Simulation summary

[DFT (LDA)] Li₂SO₃ (Cc) (remark: without LO-TO splitting): ω_max(Γ) = 984 cm⁻¹
[MACE-MPA-0 (machine-learned potential)] ZrSnS₄, sheet (remark: without LO-TO splitting): ω_max(Γ) = 299 cm⁻¹
[DFT (PBEsol)] InGa₃Al₂P₆ (P4̄m2) (remark: without LO-TO splitting): ω_max(Γ) = 457 cm⁻¹
[DFT (PBE)] Mg₂GeO₄ (P3̄m1) (remark: without LO-TO splitting): ω_max(Γ) = 748 cm⁻¹ [observed: Mg2GeO4 (Fd-3m): highest zone-centre phonon 777 cm⁻¹ (powder, Raman)]
[MACE-MPA-0 (machine-learned potential)] orthorhombic BaI₂ (Pnma) (remark: without LO-TO splitting): ω_max(Γ) = 105 cm⁻¹
[MACE-MPA-0 (machine-learned potential)] RuPdGeSi (P4mm) (remark: without LO-TO splitting): ω_max(Γ) = 314 cm⁻¹
[PET-MAD-S 1.6 (machine-learned potential)] BaGa₂H₂ (P3̄m1), -3% uniaxial strain along [0001] (remark: without LO-TO splitting): ω_max(Γ) = 1483 cm⁻¹
[PET-OMat-S+D3(BJ) (machine-learned potential)] CdHgSTe (P3m1), +0.8% biaxial strain in the (0001) plane (remark: without LO-TO splitting): ω_max(Γ) = 253 cm⁻¹
[DFT (PBEsol)] cubic Ag₂O, +3.6% shear strain between [001] and [110] (remark: without LO-TO splitting): ω_max(Γ) = 568 cm⁻¹ [observed: unstrained Ag2O (Pn-3m): highest zone-centre phonon 540 cm⁻¹ (powder, 300 K, far-infrared absorption)]
[AM05] zinc-blende AlN (remark: without LO-TO splitting): ω_max(Γ) = 661 cm⁻¹ [observed: AlN (F-43m): highest zone-centre phonon 646 cm⁻¹ (film, infrared spectroscopic ellipsometry)]
[MACE-MPA-0 (machine-learned potential)] PbCdS2O6 (Pm) (remark: without LO-TO splitting): ω_max(Γ) = 897 cm⁻¹
[SevenNet-0 (machine-learned potential)] InAlO₃ (R3c), +2.25% biaxial strain in the (0001) plane, other dimensions held (remark: without LO-TO splitting): ω_max(Γ) = 611 cm⁻¹